Simulation summary

r2SCANh run on BaCuB2O5 [C2] finished: cell parameter a = 6.465 angstrom, unit cell dimension b = 9.142 angstrom, lattice parameter c = 4.008 angstrom, ∠(a, c) = 96.12 deg; vs measured: a = 6.485, b = 9.165, c = 3.971 Å (on the paper's own axes)
RPBE run on EuIr2Si2 [I4/mmm] finished: cell parameter a = 4.140 angstrom, lattice parameter c = 10.273 angstrom; vs measured: a = 4.066, c = 10.022 Å (10 K, synchrotron powder diffraction)